Formula & Space group & System & Method & Remark & Result & measured \\
\hline
ScN & F$\bar{4}$3m, no. 216 & in the InN lattice & PBE & without LO-TO splitting & highest-frequency Γ mode without LO–TO splitting 410 cm^-1 & ScN (Fm-3m): highest zone-centre phonon = 340.7 cm⁻¹ (film, spectroscopic ellipsometry) \\
Ti2Ga & P63/mmc & - & PBE & - & ΔE$_f$ -0.40 eV per atom & formation enthalpy = -117 kJ/mol (powder, 298 K, direct synthesis calorimetry) \\
NbWS2Se2 & P3m1 & - & PBE+D3(BJ) & - & a-axis lattice constant 3.284 angstrom; c-axis lattice parameter 12.33 angstrom; density 7.190 g/cm³; nearest-neighbor distance averaged over all atoms 2.477 angstrom; shortest bond length from Nb to its first coordination sphere 2.444 angstrom; maximum first-shell bond length around niobium 2.581 angstrom & - \\
Ga$_3$P$_2$As & I$\bar{4}$m2, no. 119 & - & PBEsol & - & incompressibility 80 GPa & - \\
SnZrS$_4$ & - & freestanding sheet & PBE & - & calculated direct band gap 0.865 eV & - \\
TiHfO$_4$ & I$\bar{4}$m2, no. 119 & uniaxial strain ε = +3% along [001] & PBEsol & - & a-axis lattice constant 3.842 angstrom; c-axis lattice parameter 10.33 angstrom; density 6.326 g/cm³; nearest-neighbor distance averaged over all atoms 1.983 angstrom; shortest bond length from Ti to its first coordination sphere 1.967 angstrom; maximum first-shell bond length around titanium 1.994 angstrom & unstrained TiHfO4 (Pbcn): density = 7.21 g/cm³ \\
Sc2AlN3 & P-3m1 & - & PBEsol & - & volume per atom 10.2 Å³ per atom & - \\
Re$_2$S$_3$Se & P3m1, no. 156 & - & r²SCAN+rVV10 & - & density of states within about 0.2 eV of the Fermi energy 0.939 states/eV per atom & - \\
La2LuAl3O9 & Cmmm & - & HSE06@PBE & - & calculated band gap 5.04 eV & - \\
CoCuO4 & Amm2 & - & LDA & - & ΔE$_f$ -0.79 eV per atom & - \\
ZrSe$_2$ & P$\bar{3}$m1, no. 164 & - & MACE-MPA-0+D3(BJ) (machine-learned potential) & - & lowest zone-center optical phonon frequency (negative if imaginary) 132.0 cm^-1 & - \\
CrTiN2 & P4/mmm & - & PBE & - & volume per atom 9.3 Å³ per atom & - \\
GeSSe & P1 & - & HSE06@PBE & - & calculated direct band gap 2.852 eV & - \\
In$_2$ZnS$_4$ & Aem2, no. 39 & - & PBEsol & - & volume per atom 23.3 Å³ per atom & In2ZnS4 (R3m): volume = 22.90 Å³/atom (diffraction) \\
monoclinic NiP$_2$ & - & - & PBE & - & Debye temperature from elastic constants 523.8 K & - \\
LuLaO$_3$ & C2/m, no. 12 & uniaxial strain ε = +1% along [100] & MACE-MPA-0+D3(BJ) (machine-learned potential) & - & volume per atom 14.5 Å³ per atom & - \\
VPbO$_3$ & Pm$\bar{3}$m, no. 221 & in the PbSbO$_3$ lattice & SCAN & - & magnetization M 0.20 μ_B/atom & - \\
NiFeBa$_4$O$_8$ & Pc, no. 7 & (001) in-plane biaxial strain of +2.25% & PBE & - & maximum first-shell bond length around iron 1.805 angstrom; perpendicular strain ε$_⊥$ along the (001) normal -2.567 % & - \\
TiGe & F$\bar{4}$3m, no. 216 & - & PBEsol & - & calculated direct band gap 0.147 eV & - \\
Ga$_6$PAs$_5$ & Cm, no. 8 & (001) in-plane biaxial strain of -1.5% & PBE & - & electron effective mass m* 0.03 m_0 & - \\
Ge & - & - & AM05 & - & volume per atom 23.2 Å³ per atom & volume = 22.64 Å³/atom (298 K, diffraction) \\
AlInPSb & P3m1, no. 156 & - & PBE & - & ΔE$_f$ -0.22 eV per atom & - \\
Co$_2$La$_2$O$_3$Se$_2$ & I4/mmm, no. 139 & ferromagnetic order & PBEsol & - & ΔE$_f$ -1.92 eV per atom & - \\
Ga2NP & P3m1 & - & PBEsol & without LO-TO splitting & highest-frequency Γ mode without LO–TO splitting 562 cm^-1 & - \\
SnFeF$_4$ & Cmmm, no. 65 & in the FeCoF$_4$ lattice & PBE & - & magnetization M 0.67 μ_B/atom & - \\
Ta$_2$RuTiPb$_4$O$_{12}$ & I4/mmm, no. 139 & - & PBEsol & - & volume per atom 12.7 Å³ per atom & - \\
Zr$_3$N$_2$ & R$\bar{3}$m, no. 166 & - & PBE & - & density 6.851 g/cm³; nearest-neighbor distance averaged over all atoms 2.294 angstrom; a-axis lattice constant 3.273 angstrom; c-axis lattice parameter 23.65 angstrom; average distance from the Zr site to its first coordination shell 2.299 angstrom & - \\
Zn$_2$Ca & P6/mmm, no. 191 & (0001) in-plane biaxial strain of -1% & PBE & doubtful & E$_{strained}$ − E$_{unstrained}$ 0.184 meV/atom & - \\
LiFeO2 & R3m & - & PBE & not the ground state; doubtful & density of states within about 0.2 eV of the Fermi energy 0.430 states/eV per atom; maximum site-projected spin moment 3.765 Bohr magnetons & LiFeO2 (tetragonal, I41/amd): ordered moment = 4.5 μB (for Fe, 77 K) \\
zinc-blende SiGe & F$\bar{4}$3m, no. 216 & - & PBEsol & - & structural energy difference relative to the I$\bar{4}$m2 form -195.0 meV/atom & - \\
WNbS$_4$ & - & freestanding sheet, isotropic in-plane strain of +0.8% & r²SCAN & - & lowest zone-center optical phonon frequency (negative if imaginary) 133.6 cm^-1 & - \\
PbSnTl$_2$I$_6$ & P4/mmm, no. 123 & - & PBEsol & - & harmonic mean of the directional hole effective masses 0.045 m_0 & - \\